Simulation summary

zinc-blende ZnSe ((001) in-plane biaxial strain of +2%) was studied in GW (G0W0@PBE), where its calculated band gap equals 2.2 eV. As measured, unstrained ZnSe (F-43m) has a band gap of 2.58 eV (298 K).

Within PET-OMAD-S (machine-learned potential), rock-salt NbC (at a pressure of 2 GPa) is found to have a G_VRH of 137.2 GPa, an aggregate Young's modulus Y (VRH) of 352.5 GPa, a C11 of 555.1 GPa, a C12 of 132.5 GPa, a C44 of 102.0 GPa and a Poisson's ratio (Hill) of 0.285. Experiment gives NbC (Fm-3m) at ambient pressure a shear modulus of 167 GPa (average shear modulus), a Young's modulus of 580 GPa and a Poisson's ratio of 0.22 (experiment of Brown et al. 1966). Experiment gives NbC (rock salt, Fm-3m) at ambient pressure a C11 of 620 GPa (single crystal), a C12 of 200 GPa (single crystal) and a C44 of 150 GPa (single crystal).

BeZnS2 [P63mc, hexagonal] was studied in DFT-PBEsol, where its bulk modulus equals 86 GPa.

wurtzite InN [P63mc, hexagonal] ((0001) in-plane biaxial strain of -1.5%) was studied in PBE+D4, where its atomic volume equals 16 Å³/atom. In experiments on unstrained InN (P63mc), the volume is 15.39 Å³/atom (diffraction).

CuWMoAl [F-43m] was studied in EAM (force field), where its min. optical phonon freq. at Γ (imag. as negative) equals 158.7 cm-1.

Within PET-OMAD-S (machine-learned potential), rock-salt ZnO (at a pressure of 12 GPa) is found to have a polycrystalline longitudinal elastic wave velocity v_l of 6.923 km/s, a v_t (polycrystal) of 3.396 km/s and a Θ_D (elastic) of 542.1 K. As measured, ZnO (P63mc) at ambient pressure has a transverse speed of sound of 2945 m/s (single crystal, thickness shear mode). As measured, ZnO (hexagonal, point group 6mm, P63mc) at ambient pressure has a longitudinal speed of sound of 6400 m/s (single crystal, extensional mode). As measured, ZnO (wurtzite, P63mc) at ambient pressure has a Debye temperature of 416 K (extrapolated to 0 K).

AlIn3 [Pm-3m, cubic] was studied in DFT-PBEsol, where its ΔE_f equals 0.1 eV/atom.

Within DFT-r2SCAN, Cs3Sb [P63/mmc, hexagonal] is found to have a density ρ of 3.839 g/cm^3, a mean nearest-neighbour distance of 3.877 angstrom, a lattice constant a of 6.645 angstrom, a c of 11.77 angstrom and a mean first-shell distance at the Cs site of 4.213 angstrom. In the lab, Cs3Sb (phase not stated) shows a density of 4.54 g/cm³ (X-ray density).

CaMgSi2O6 [R-3] was studied in DFT-PBE (remark: doubtful), where its m_h* (harmonic average over directions) equals 5.114 m_0.

zinc-blende CdSe (under uniaxial strain of -0.8% in the [001] direction) was studied in DFT-PBEsol, where its atomic volume equals 28 Å³/atom. As measured, unstrained CdSe (P63mc) has a volume of 28.05 Å³/atom (diffraction).

Li8Se3O [Pm-3m, cubic] was studied in PBE+D3(BJ) (remark: doubtful: it includes the strain energy of another functional's geometry), where its enthalpy of mixing ΔH_mix from the Fm-3m end members Li2O and Li2Se equals 121.1 meV atom⁻¹.

Within DFT-PBEsol, tetragonal MgF2 is found to have a lattice constant a of 4.637 angstrom, a c of 3.063 angstrom, a density ρ of 3.142 g/cm^3 and a mean nearest-neighbour distance of 1.989 angstrom. In the lab, MgF2 (P42/mnm) shows a = 4.623, c = 3.052 Å (rutile, tetragonal, 300 K, synchrotron powder XRD) and a density of 3.18 g/cm³ (Irtran-1).

Within DFT-PBEsol, ilmenite-type CdGeO3 is found to have an atomic volume of 11 Å³/atom. In the lab, CdGeO3 (C2/c) shows a volume of 13.41 Å³/atom (diffraction).

layered LiRhO2 [R-3m] (-1% biaxial strain in the (0001) plane) was studied in PET-OMAD-S (machine-learned potential), where its E_strain equals 1.697 meV atom⁻¹ and its direction-averaged in-plane stress σ_ip (positive for tension) equals -2.933 GPa.

Within DFT-PBEsol, fcc Ir ([001], [110] shear strain component = +6.75%) is found to have a calculated band gap of 0.0 eV. Measurements on unstrained Ir (Fm-3m) find a band gap of 0 eV (a metal, no gap).

PtNiSi4 [R-3m, rhombohedral] (keeping the CoNiSi4 lattice) was studied in DFT-r2SCAN, where its mean nearest-neighbour distance equals 2.246 angstrom and its mean bond length between the Pt site and its 8 nearest neighbours equals 2.366 angstrom.